First-principles data

Crystal & Symmetry & Case & Functional & Remark & Result & experiment \\
\hline
LaAu$_{2}$Si$_{2}$ & I4/mmm, no. 139 & - & DFT-PBE & - & density of states within about 0.2 eV of the Fermi level 0.285 states/eV per atom & - \\
Tl2Ba2CuO6 & I4/mmm & -1.5% uniaxial strain along [001] & PET-OMAD-S (machine-learned potential) & - & volume 15.5 Å³ per atom & unstrained Tl2Ba2CuO6 (Cmce): volume 15.87 Å³/atom (diffraction) \\
Fe$_{2}$PtNi & I4/mmm, no. 139 & - & DFT (LDA) & - & density of states within about 0.2 eV of the Fermi level 0.649 states/eV per atom; mean Fermi velocity 4.152 10⁵ m/s; spin polarisation near the Fermi level -32.74 %; largest spin moment on one atom 2.676 μB & - \\
zirconium titanate & P$\bar{4}$m2, no. 115 & P = 5 GPa & DFT-PBEsol & doubtful & mean electron effective mass 0.97 electron masses & - \\
SiGe & P3m1, no. 156 & P = 2 GPa & GW (G0W0 from PBE) & - & calculated smallest direct gap 1.098 eV & - \\
CaCoO2 & P4/mmm & - & DFT-PBE & - & net magnetic moment 0.41 μB per atom & - \\
In2TeS & Ima2 & +2.4% biaxial strain in the (001) plane & DFT-PBEsol & - & energy relative to the unstrained cell 4.916 meV/atom; mean in-plane stress, positive in tension 1.154 GPa & - \\
SrAuSi3 & I4mm & +2.25% biaxial strain in the (001) plane, other dimensions held & DFT-PBEsol & doubtful & energy relative to the unstrained cell 11.94 meV/atom & - \\
PbSi2N4 & I-42d & - & mBJ & doubtful & hole mass (harmonic mean over directions) 3.295 m_e & - \\
TiTaNi$_{2}$Si$_{4}$ & P2/m, no. 10 & - & MACE-MPA-0 (machine-learned potential) & - & lowest optical phonon at the zone centre (negative if imaginary) 101.8 cm⁻¹ & - \\
monoclinic NiP2 & C2/c & +1.6% biaxial strain in the (100) plane & DFT-PBEsol & - & longest distance from P to its first shell of neighbours 2.251 Å; strain normal to the (100) plane -1.423 % & - \\
MoRhCo$_{2}$ & P3m1, no. 156 & - & DFT-PBEsol & - & net magnetic moment 0.65 μB per atom & - \\